We ran HISS on CsRb3Pt2H4 in Amm2 and found that its electron effective mass m* is 0.39 mₑ.

When MgY3C in Pm-3m is calculated with DFT-LDA, the lowest zone-center optical phonon frequency (negative if imaginary) is 99.05 cm⁻¹.

When WTi4 in C2/m is calculated with OFR2, the average DOS within approximately ±0.2 eV of the Fermi level is 1.412 states/eV per atom.

When CaMnSi2O6 in R-3 (-3% uniaxial strain along [11-20]) is calculated with r2SCAN+rVV10, the volume per atom is 12 A^3/atom. In experiments on unstrained CaMnSi2O6 (C2/c), the volume is 11.65 Å³/atom (diffraction).

We ran DFT (PBEsol) on ordered Ba0.5Ca0.5F in R-3m (+1.6% uniaxial strain along [11-20]) and found that its lowest zone-center optical phonon frequency (negative if imaginary) is 105.1 cm⁻¹.

When strontium orthostannate in Cmce (at 10 GPa) is calculated with MACE-MPA-0 (machine-learned potential) (remark: without LO-TO splitting), the top zone-centre optical mode is 816 cm⁻¹.

When SrCaPd2Si2 in P4mm is calculated with HSE06 hybrid DFT, the computed band-gap energy is 0.0 eV.

We ran r2SCAN+D3(BJ)-ATM on Ba2SrAl2As4 in C2/m and found that its volume per atom is 28 A^3/atom.